Calculated properties

We ran r²SCAN on TlAgMg2F6 [Fm-3m] and found that its total magnetic moment per atom is 0.00 Bohr magnetons per atom.

We ran r2SCAN+rVV10 on AsBeLi [P63/mmc] and found that its formation energy is -0.54 eV/atom.

We ran r2SCAN+U on FeNi2O6Sb [R3] and found that its total magnetic moment per atom is 0.10 Bohr magnetons per atom.

When Ge2O6Th [P-31m] is calculated with r²SCAN, the total magnetic moment per atom is 0.00 Bohr magnetons per atom.

When InGaTe2 [P63mc] is calculated with DD-r2SCANH with spin-orbit coupling, the computed band gap is 1.18 eV.

We ran r²SCAN on S3Tm2 [P6322] and found that its formation energy is -2.28 eV/atom.

When AuLaSi [Pmmm] is calculated with r²SCAN, the formation energy is -0.92 eV/atom.

We ran r2SCAN+rVV10 on O5Rb4Tl4Zn [I-4] and found that its total magnetic moment per atom is 0.00 Bohr magnetons per atom.

When Sc2Te [P4/nmm] is calculated with GGA-PBE, the volume per atom is 22.9 Å^3/atom.

When TlTe [I4/mcm] is calculated with r²SCAN, the density is 8.17 g cm⁻³, the E_hull (compound itself excluded from the hull) is -2 meV atom⁻¹, the cohesive energy is 2.46 eV/atom and the DOS at E_F is 0.30 per eV per atom. Experiment gives it a density of 8.42 g/cm³ (tetragonal).

We ran r2SCAN+U on Ba2O6TlU [Fm-3m] and found that its density is 8.15 g cm⁻³ and its E_hull (compound itself excluded from the hull) is 49 meV atom⁻¹.

When Mn2SiW [Fm-3m] is calculated with GGA-PBE, the density is 11.00 g cm⁻³, the E_hull (compound itself excluded from the hull) is 14 meV atom⁻¹, the cohesive energy is 5.46 eV/atom and the DOS at E_F is 0.33 per eV per atom.

When Cu2NiZn [P4/mmm] is calculated with GGA-PBE, the formation energy is -0.12 eV/atom.

When CsAuF4 [I4/mcm] is calculated with G0W0 with spin-orbit coupling, the computed band gap is 7.00 eV.

When BO4P [C2221] is calculated with HSE06, the computed E_g^dir is 8.91 eV, the density is 2.79 g cm⁻³ and the E_hull (compound itself excluded from the hull) is 18 meV atom⁻¹. As measured, BO4P (tetragonal, I-4) has a density of 2.807 g/cm³ (X-ray density, hydrothermally grown).

We ran GGA-PBE on ordered Ge0.25Si0.75C [Pmn21] and found that its density is 3.90 g cm⁻³, its E_hull (compound itself excluded from the hull) is 115 meV atom⁻¹ and its cohesive energy is 6.14 eV/atom.

When VPO4·H2O [C2/c] is calculated with r2SCAN+U, the computed band gap is 1.76 eV.

When HfOsSi [F-43m] is calculated with LDA, the total magnetic moment per atom is 0.00 Bohr magnetons per atom.

When Cs2MnO3 [C2] is calculated with r2SCAN+U, the formation energy is -1.71 eV/atom.

We ran r²SCAN on Pt2SnZr2 [P42/mnm] and found that its total magnetic moment per atom is 0.00 Bohr magnetons per atom.

When Se5TeW3 [C2/m] is calculated with HSE06, the computed E_g^dir is 1.67 eV.

We ran HSE06 on K2MoO4 [Fd-3m] and found that its formation energy is -2.07 eV/atom. In experiments on K2MoO4 (C2/m), the formation enthalpy is -1498.7 kJ/mol (298 K).

We ran spin-polarised G₀W₀@HSE06 on CrH2O2 [I4122] (start: HSE06) and found that its separation between the conduction band edge and the lowest unoccupied d level in G₀W₀ starting from HSE06 is 1.69 eV.

We ran r2SCAN+U on MnSiO3 [R-3] and found that its density is 4.57 g cm⁻³ and its E_hull (compound itself excluded from the hull) is 108 meV atom⁻¹. In experiments on MnSiO3 (rhodonite, triclinic, P-1), the density is 3.72 g/cm³.

We ran r2SCAN fit to orders, Monte Carlo on Ba2Mn2O5 [C2] (transition: Néel) and found that its Néel temperature from energy mapping is 165 K.

When Zr5Ge4 [P63/mcm] is calculated with r²SCAN, the formation energy is -0.89 eV/atom.

When B19 PdTi is calculated with r²SCAN, the density is 8.25 g cm⁻³, the E_hull (compound itself excluded from the hull) is 5 meV atom⁻¹, the cohesive energy is 4.94 eV/atom and the DOS at E_F is 0.91 per eV per atom.

We ran r²SCAN on Sc2(SO3)3 [P63/m] and found that its computed band gap is 3.83 eV.

When LiNNi [P-6m2] is calculated with GGA-PBE, the computed band gap is 0.00 eV.

When CsF6HgIn [Pmmm] is calculated with r²SCAN, the computed E_g^dir is 3.66 eV.

We ran HSEsol on Li2MgCl4 [I-42m] and found that its total magnetic moment per atom is 0.00 Bohr magnetons per atom.

When CaGa2Se4 [Cc] is calculated with r2SCAN+D3, the volume per atom is 25.3 Å^3/atom. As measured, CaGa2Se4 (Fddd) has a volume of 25.00 Å³/atom (diffraction).